Crystal	Symmetry	Case	Theory	Theoretical VBM–CBM gap [eV]	experiment
Hf3TiO8	P2/m	-	DFT-r2SCAN	2.73	-
SnWO5	Pm	-	DFT-HSE06	1.79	-
Mn2FePtNi4	Pmm2	+3% biaxial strain in (010), no Poisson relaxation	DFT-PBEsol	0.00	-
W2Se3S	-	sheet, +2% uniaxial strain along a shortest lattice vector	WC	1.53	-
CdS	P63/mmc	-	DFT-PBEsol	0.39	CdS (P63mc): band gap = 2.42 eV
ZrW3TiC5	R3m	(0001) in-plane biaxial strain of -1.2%	DFT-r2SCAN	0.00	-
GaAl7N8	P3m1	at 3 GPa	PBE0@PBE	5.48	-
Ti3VO8	P2/m	-	DFT (LDA)	0.00	-